Simulation summary

With B3LYP, we obtain for Lu2TaNbO8 [C2] a calculated energy band gap of 5.47 eV.
Calculations on GeSiO4 [Cmmm] (+2% biaxial strain in the (001) plane) with GW (G₀W₀@PBEsol) yield a calculated energy band gap of 5.26 eV.
With PBEsol+D3(BJ), we obtain for In2Al2As3P [P1] a calculated energy band gap of 0.96 eV.
With PW91, we obtain for BeZnSe2 [P3m1] a calculated energy band gap of 2.13 eV.
Calculations on Sn7Ge2Si7 [P3m1] (under 3 GPa) with TPSS yield a calculated energy band gap of 0.00 eV.
With DFT (PBE), we obtain for delafossite CuTaN2 (-2% [1-100] uniaxial strain) a calculated energy band gap of 0.40 eV. In experiments on unstrained CuTaN2 (R-3m), the optical gap is 1.5 eV (powder, diffuse reflectance).
With DFT (PBE), we obtain for a two-dimensional (2D) nanosheet of W2MoS5Se (uniaxial strain εxx = +0.5%, x ∥ shortest lattice vector) a calculated energy band gap of 1.72 eV.
With hybrid DFT (HSE06), we obtain for MgZnO2 [P3m1] ((0001) biaxial strain, ε∥ = +3%, ε⊥ = 0) a calculated energy band gap of 3.23 eV. Experiment gives Mg0.5Zn0.5O (alloy) a band gap of 4.5 eV (film).
Calculations on Li2PbGeS4 [I-4] (-2% equibiaxial strain in (001)) with hybrid DFT (HSE06) yield a calculated energy band gap of 2.01 eV. Measurements on unstrained Li2PbGeS4 (I-42m) find an optical gap of 2.41 eV (reported as an indirect gap, at an unstated temperature).
With rSCAN, we obtain for Hf2TiNbN4 [Pmn2_1] a calculated energy band gap of 0.00 eV.
Calculations on ZrTa2TiSi4 [Pmmm] with DFT (PBE) yield a calculated energy band gap of 0.00 eV.
Calculations on TiNbCo4Al2 [R-3m] with DFT (r2SCAN) yield a calculated energy band gap of 0.00 eV.
Calculations on Zn3SeTe2 [P3m1] (+2% equibiaxial strain in (0001)) with HSE06@PBE yield a calculated energy band gap of 1.47 eV.
With HSE03, we obtain for a two-dimensional (2D) nanosheet of InGaSSe a calculated energy band gap of 2.02 eV.
With DFT (PBE), we obtain for Ge3Si3N8 [Imm2] a calculated energy band gap of 2.10 eV.
Calculations on Pb6OTe5 [C2/m] (-2.4% biaxial strain in the (001) plane) with DFT (PBE) yield a calculated energy band gap of 0.51 eV.
Calculations on GaAlO3 [R3] with DFT (PBE) yield a calculated energy band gap of 3.61 eV. Measurements on GaAlO3 (alloy, R-3c) find a band gap of 6.45 eV (film, XPS energy-loss onset).
Calculations on a sheet of WS2 (+1% biaxial strain in its plane) with hybrid DFT (HSE06) yield a calculated energy band gap of 2.26 eV.
With optB88-vdW, we obtain for BiPO4 [Cmmm] a calculated energy band gap of 0.00 eV. Experimentally, BiPO4 (P21/c) has an optical gap of 3.8 eV (from a Tauc plot for an indirect gap, at an unstated temperature, by diffuse reflectance, on a powder).
Calculations on Ru2PtNi [P4mm] (-1.2% biaxial strain in the (001) plane) with DFT (PBEsol) yield a calculated energy band gap of 0.00 eV.
Calculations on perovskite KMgF3 [Pm-3m] with LDA (VWN) yield a calculated energy band gap of 6.96 eV.
Calculations on Sr2ZrTiO6 [P4/mmm] with DFT (PBEsol) yield a calculated energy band gap of 1.84 eV.
Calculations on cubic LaScO3 with DFT (PBE) yield a calculated energy band gap of 2.82 eV. As measured, LaScO3 (Pnma) has a band gap of 6.0 eV (onset of optical conductivity).
With DFT-LDA, we obtain for ScBa2TaO6 [Pmmm] (at the lattice parameters of ScPb2TaO6) a calculated energy band gap of 2.72 eV. When unstrained ScBa2TaO6 (Fm-3m) is measured, the band gap is 4.66 eV (powder, diffuse reflectance).
With DFT-LDA, we obtain for ZnSnS2 [P-6m2] a calculated energy band gap of 0.51 eV.
With HSE03, we obtain for rutile TiO2 [P42/mnm] (+1.5% shear strain between [001] and [100]) a calculated energy band gap of 3.10 eV. Experiment gives unstrained TiO2 (rutile, P42/mnm) a band gap of 3.0 eV (direct).
Calculations on SiS2 [Pa-3] with LDA (VWN) yield a calculated energy band gap of 0.00 eV.
Calculations on Li2AgSb [F-43m] with PBEsol0 yield a calculated energy band gap of 1.20 eV.
Calculations on a two-dimensional (2D) nanosheet of InGaSeTe with HSE06@PBE yield a calculated energy band gap of 2.47 eV.
Calculations on Al3PAs2 [Imm2] with WC yield a calculated energy band gap of 1.33 eV.
With hybrid DFT (HSE06), we obtain for ScBiAl2O6 [R3] (+3% biaxial strain in the (0001) plane, other dimensions held) a calculated energy band gap of 4.19 eV.
With revPBE+D3(BJ), we obtain for Mg2Zn3O5 [Imm2] a calculated energy band gap of 1.51 eV. As measured, Zn0.6Mg0.4O (alloy, wurtzite, P63mc) has an optical gap of 4.35 eV (film, 298 K, direct-gap plot, excitonic edge, barrier layer, optical transmittance).